First-principles data

W3S8O (Cmmm, #65) by PET-MAD-S 1.6 (machine-learned potential) → volume 26 Å³ per atom
PdAg3 (P6_3/mmc, #194) by vdW-DF3-opt2 → volume 17 Å³ per atom
ZrCo2P2 (P-3m1, #164), uniaxial [11-20] strain of +3% by HSE06 hybrid DFT → volume 14 Å³ per atom
HfSn2Se6 (R-3, #148) by BEEF-vdW → volume 29 Å³ per atom
KYS2 (R3m) by BLYP → volume 28 Å³ per atom [measured: KYS2 (R-3m): volume 25.54 Å³/atom (293 K, diffraction)]
Sr2CuInO3Te (P4/nmm, #129) by HISS+SOC → volume 18 Å³ per atom
YRuAl (P-6m2, #187) by r²SCAN+SOC → volume 20 Å³ per atom
HfSnSe3Te (P3m1, #156) by r²SCAN+rVV10 → volume 27 Å³ per atom
Ag2CdSnSSe3 (Cm, #8) by r2SCAN meta-GGA → volume 27 Å³ per atom
CdAs2 (I4_122, #98), uniaxial [110] strain of -2.25% by DFT (PBEsol) → volume 24 Å³ per atom
AgCuCl6 (R-3, #148) by DFT-LDA → volume 20 Å³ per atom
Mg3Cd3HfO8 (C2/m) by optB88-vdW → volume 13 Å³ per atom